Simulation summary

[r²SCAN] rock-salt NaBr in Fm-3m: unit-cell edge length a = 5.931 Å [experiment: a = 5.97 Å]
[SCAN] orthorhombic Tl3PS4 in Pnma: unit-cell edge length a = 8.859 Å, cell parameter along the b axis = 10.845 Å, unit cell dimension c = 9.096 Å [experiment: a = 8.733, b = 10.849, c = 8.959 Å (diffraction, on the paper's own axes)]
[r2SCANh] hexagonal intermetallic Y5Pb3 in P6_3/mcm: unit-cell edge length a = 9.018 Å, unit cell dimension c = 6.662 Å
[PBE+D3] orthorhombic LiMnPO4 in Pnma (remark: D3 may have made this false): unit-cell edge length a = 10.393 Å, cell parameter along the b axis = 6.082 Å, unit cell dimension c = 4.726 Å [experiment: a = 10.46, b = 6.1, c = 4.744 Å (diffraction, on the paper's own axes)]
[r2SCAN+U] cubic Ba2CoWO6 (barium cobalt tungsten oxide) in Fm-3m: unit-cell edge length a = 8.125 Å [experiment: a = 8.106 Å (cubic double perovskite, rock-salt ordered, 300 K, neutron powder diffraction)]
[BEEF-vdW] CdI2-type PdTe2: unit-cell edge length a = 4.138 Å, unit cell dimension c = 5.295 Å [experiment: a = 4.04 Å (CdI2 type)]
[LDA] hexagonal YCo3B2 (yttrium cobalt boride) in P6/mmm: unit-cell edge length a = 4.907 Å, unit cell dimension c = 2.948 Å [experiment: a = 5.021, c = 3.025 Å (diffraction)]
[optB88-vdW] alpha-Li3N: unit-cell edge length a = 3.618 Å, unit cell dimension c = 3.854 Å [experiment: a = 3.652, c = 3.866 Å (hexagonal)]
[optB86b-vdW] tetragonal Ag3CuS2 (silver copper sulfide) in I4_1/amd: unit-cell edge length a = 8.276 Å, unit cell dimension c = 12.429 Å [experiment: a = 8.673, c = 11.756 Å (jalpaite)]
[MS2] high-temperature Ru2Ge3: unit-cell edge length a = 5.693 Å, unit cell dimension c = 9.222 Å [experiment: a = 5.67, c = 9.184 Å (diffraction)]
[BLYP] cubic intermetallic Pd2HfGa in Fm-3m: unit-cell edge length a = 6.537 Å
[vdW-DF3-opt2] chalcopyrite MnGeAs2: unit-cell edge length a = 5.779 Å, unit cell dimension c = 11.045 Å
[HSE06] tetragonal Cd3P2: unit-cell edge length a = 8.802 Å, unit cell dimension c = 12.364 Å [experiment: a = 8.76, c = 12.3 Å (Zn3P2 type)]
[LDA] KCu3S2 in C2/m: unit-cell edge length a = 14.171 Å, cell parameter along the b axis = 3.772 Å, unit cell dimension c = 7.995 Å, lattice parameter β = 113.04 deg [experiment: a = 14.773, b = 3.946, c = 8.182 Å (single crystal, X-ray diffraction, on the paper's own axes)]
[optB88-vdW] spinel ZnSc2S4: unit-cell edge length a = 10.512 Å [experiment: a = 10.491 Å (powder XRD)]
[rev-vdW-DF2] tetradymite-type Sb2Te2Se: unit-cell edge length a = 4.233 Å, unit cell dimension c = 29.880 Å [experiment: a = 4.178, c = 29.896 Å (rhombohedral tetradymite, 300 K, hexagonal setting, powder XRD)]
[SCAN] Heusler Rh2MnSn: unit-cell edge length a = 6.235 Å [experiment: a = 6.242 Å (L2_1 Heusler, 293 K)]
[AM05] Heusler Co2TiAl in Fm-3m: unit-cell edge length a = 5.757 Å [experiment: a = 5.847 Å (L2_1 (Heusler))]
[PBE+D3] orthorhombic LaScO3 in Pnma: unit-cell edge length a = 5.792 Å, cell parameter along the b axis = 8.082 Å, unit cell dimension c = 5.666 Å [experiment: a = 5.791, b = 8.095, c = 5.68 Å (diffraction, on the paper's own axes)]
[r2SCAN+D4] tetragonal CaC2 (calcium carbide) in I4/mmm: unit-cell edge length a = 3.852 Å, unit cell dimension c = 6.382 Å [experiment: a = 3.88 Å]
[optB88-vdW] orthorhombic CrCl2 (chromium chloride) in Pnnm: unit-cell edge length a = 5.886 Å, cell parameter along the b axis = 6.612 Å, unit cell dimension c = 3.430 Å [experiment: a = 6.621, b = 5.957, c = 3.48 Å (diffraction, on the paper's own axes)]
[LAK] B1 BaO: unit-cell edge length a = 5.604 Å [experiment: a = 5.52 Å (powder, X-ray diffraction)]
[HSE06] orthorhombic CoNb2O6 (cobalt niobium oxide) in Pbcn: unit-cell edge length a = 14.147 Å, cell parameter along the b axis = 5.737 Å, unit cell dimension c = 5.032 Å [experiment: a = 14.148, b = 5.712, c = 5.045 Å (diffraction, on the paper's own axes)]
[RPBE] AlB2-type ZrB2 in P6/mmm: unit-cell edge length a = 3.187 Å, unit cell dimension c = 3.560 Å [experiment: a = 3.169, c = 3.53 Å (hexagonal)]
[AM05] tetragonal Cs2PdSe8 (cesium palladium selenide) in I4_1/acd: unit-cell edge length a = 15.160 Å, unit cell dimension c = 13.382 Å
[PBE+D3] Yb-211 (BaYb2CuO5): unit-cell edge length a = 12.033 Å, cell parameter along the b axis = 5.596 Å, unit cell dimension c = 7.133 Å [experiment: a = 12.065, b = 5.615, c = 7.057 Å (diffraction, on the paper's own axes)]
[r2SCAN+D4] hexagonal ReB2: unit-cell edge length a = 2.896 Å, unit cell dimension c = 7.447 Å [experiment: a = 2.9, c = 7.478 Å (diffraction)]
[r²SCAN] cubic Co3Al2Si3O12 in Ia-3d: unit-cell edge length a = 11.437 Å [experiment: a = 11.459 Å (diffraction)]
[GGA-PBE] orthorhombic Li2SiO3 in Cmc2_1: unit-cell edge length a = 9.454 Å, cell parameter along the b axis = 5.437 Å, unit cell dimension c = 4.729 Å [experiment: a = 9.36, b = 5.395, c = 4.675 Å (diffraction, on the paper's own axes)]
[r²SCAN] rhombohedral Na3Li(SO4)2·6H2O in R3c: unit-cell edge length a = 8.370 Å, unit cell dimension c = 30.038 Å [experiment: a = 8.44, c = 30.19 Å]
[B3LYP] tetragonal Fe2Ge3 (iron germanide) in P-4c2: unit-cell edge length a = 5.776 Å, unit cell dimension c = 9.302 Å [experiment: a = 5.585, c = 8.94 Å]
[rev-vdW-DF2] monoclinic Tl3CuNb2Se12 (thallium copper niobium selenide) in P2_1/c: unit-cell edge length a = 9.572 Å, cell parameter along the b axis = 13.290 Å, unit cell dimension c = 16.980 Å, lattice parameter β = 117.85 deg